At the DFT-PBE level, SnSiGe2 (space group P-4m2) (remark: without LO-TO splitting) shows a top optical phonon of 352 cm-1.

At the PBE+U level, MgCr3Ni4O12 (magnesium chromium nickel oxide) (space group Im-3) shows a net moment of 0.60 μB/atom.

At the revTPSS level, WMo2C3 (tungsten molybdenum carbide) (space group P-6m2) shows a density of states within about 0.2 eV of the Fermi level of 0.194 states/eV per atom.

At the SevenNet-l3i5 (machine-learned potential) level, InGaPBi (space group Cm) shows an energy of formation of -0.09 eV/atom.

According to rVV10, InBN2 (space group Amm2) has an energy of formation of 0.16 eV/atom.

At the DFT-r2SCAN level, thorium diantimonide (space group P4/nmm) (+1.5% biaxial strain in the (110) plane) shows a density of states within about 0.2 eV of the Fermi level of 0.374 states/eV per atom, an energy relative to the unstrained cell of 7.025 meV/atom and a mean in-plane stress, positive in tension of 2.381 GPa.

At the DFT-r2SCAN level, InH2F (space group P4/mmm) (-0.75% uniaxial strain along [001]) shows a lattice constant a of 3.755 Å, a lattice constant c of 4.258 Å, a density of 3.757 g/cm³, a mean distance to the nearest neighbour of 1.940 Å, a shortest distance from H to its first shell of neighbours of 1.878 Å and a longest distance from H to its first shell of neighbours of 1.878 Å.

At the DFT-PBEsol level, Hf2Ta3NbC6 (hafnium tantalum niobium carbide) (space group Pm) (-2% biaxial strain in the (001) plane) shows a volume of 11.0 Å³/atom.

According to PBE+D3(BJ), In2SbBi (space group P4mm) (+1.5% biaxial strain in the (001) plane) has a calculated band gap of 0.00 eV.

When unstrained Nb3Te4 (P63/m) is measured, a = 10.671, c = 3.647 Å (diffraction). According to DFT-r2SCAN, Nb3Te4 (niobium telluride) (space group P63/m) (-3% uniaxial strain along [1-100]) has a lattice constant c of 3.695 Å, a density of 7.180 g/cm³, a mean distance to the nearest neighbour of 2.794 Å, a shortest distance from Nb to its first shell of neighbours of 2.778 Å, a longest distance from Nb to its first shell of neighbours of 3.069 Å and a mean transverse strain of 0.866 %.

According to DFT-PBE, CdZnTe2 (cadmium zinc telluride) (space group R3m) (-1% biaxial strain in the (0001) plane) has a strain normal to the (0001) plane of 0.689 %.

At the DFT-PBE level, Ga3AlP4 (space group P-4m2) shows a shear modulus (Hill average) of 50.27 GPa, a Young's modulus (Hill average) of 124.2 GPa, an elastic constant C11 of 154.4 GPa, an elastic constant C12 of 26.14 GPa and an elastic constant C13 of 54.77 GPa.

As measured, unstrained AlAs (zinc blende, F-43m) has a highest zone-centre phonon of 363 cm⁻¹ (Raman). According to DFT-PBEsol, zinc-blende aluminum arsenide (space group F-43m) (+2.25% biaxial strain in the (001) plane) (remark: without LO-TO splitting) has a top optical phonon of 345 cm-1.

At the GFN1-xTB (tight binding) level, NbMo3Se8 (niobium molybdenum selenide) (space group Pmm2) (-1.5% biaxial strain in the (001) plane) (remark: doubtful: it relaxed to a cell whose proportions differ from the given one's by over 8%) shows a density of states within about 0.4 eV of the Fermi level of 0.318 states/eV per atom, an energy relative to the unstrained cell of 3.190 meV/atom and a mean in-plane stress, positive in tension of -1.909 GPa.

According to DFT-PBEsol, Sr2CaF6 (strontium calcium fluoride) (space group Immm) (+1.2% biaxial strain in the (001) plane) has a longest distance from F to its first shell of neighbours of 3.031 Å and a strain normal to the (001) plane of -1.009 %.

According to DFT (LDA), TiPtIr2Si4 (titanium platinum iridium silicide) (space group Pm) (at 10 GPa) has a lattice constant a of 5.334 Å, a lattice constant b of 3.471 Å, a lattice constant c of 6.022 Å, a density of 11.02 g/cm³, a mean distance to the nearest neighbour of 2.391 Å and a mean distance from the Ir site to its 12 nearest neighbours of 2.751 Å.

According to DFT-PBEsol, CsSnI2Br perovskite (space group P4/mmm) (-1.5% uniaxial strain along [100]) has a volume of 43.3 Å³/atom.

According to DFT-PBE, GeHf5N8 (space group Pm) (remark: doubtful) has a mean electron mass of 0.45 m_e.

At the DFT-PBE level, Ru2PtAgAl4 intermetallic (space group R-3m) shows a volume of 14.3 Å³/atom.

According to LAK, TiNbMoSi6 (titanium niobium molybdenum silicide) (space group P2) (remark: doubtful: it includes the strain energy of another functional's geometry) has an energy of formation of -0.41 eV/atom.

At the HSE06@PBE level, Sn4Se5S3 (space group Cm) (+3% uniaxial strain along [001]) shows a calculated smallest direct gap of 1.472 eV.

As measured, unstrained GaAs0.6P0.4 (alloy, F-43m) has a band gap of 1.91 eV (300 K). According to HSE06@PBE, Ga5P2As3 (space group Cm) (+1.5% uniaxial strain along [100]) has a calculated smallest direct gap of 1.674 eV.

According to PET-OMat-S (machine-learned potential), an ultrathin sheet of MoSSe (+2% biaxial strain in its plane) has a lowest optical phonon at the zone centre (negative if imaginary) of 197.3 cm⁻¹.

At the MACE-MPA-0 (machine-learned potential) level, Ag5HgSbO6 (space group P-31c) (-2.4% biaxial strain in the (11-20) plane) shows a volume of 15.0 Å³/atom.

At the DFT-PBEsol level, rubidium auride (space group Pm-3m) (remark: without LO-TO splitting) shows a top optical phonon of 73 cm-1.

As measured, Ge (Fd-3m) has a volume of 22.64 Å³/atom (298 K, diffraction). At the DFT-PBE level, hexagonal-diamond germanium shows a volume of 23.9 Å³/atom.

According to MACE-MPA-0 (machine-learned potential), CaZn3Te4 (calcium zinc telluride) (space group Amm2) has a volume of 35.0 Å³/atom.

According to DFT-PBE, TiIn intermetallic (space group P4/mmm) has an energy of formation of -0.16 eV/atom.

Measurements on unstrained MgPb2TeO6 (Fm-3m) find a volume of 12.72 Å³/atom (diffraction). At the DFT-r2SCAN level, MgPb2TeO6 (space group Fm-3m) (+1.5% biaxial strain in the (001) plane) shows a volume of 13.0 Å³/atom.

According to SCAN, Sn3SSe2 (space group P-3m1) (at 4.5 GPa) has a volume of 24.4 Å³/atom.

At the rev-vdW-DF2 level, TaTiRu2Co2 (space group Imm2) shows a volume of 13.8 Å³/atom.

According to MACE-MPA-0 (machine-learned potential), NaBiO2 (sodium bismuth oxide) (space group R-3m) has an elastic constant C44 of 22.33 GPa, a Poisson's ratio (Hill average) of 0.282, a longitudinal speed of sound in a polycrystal of 3.826 km/s, a transverse speed of sound in a polycrystal of 2.107 km/s and an elastic Debye temperature of 279.2 K.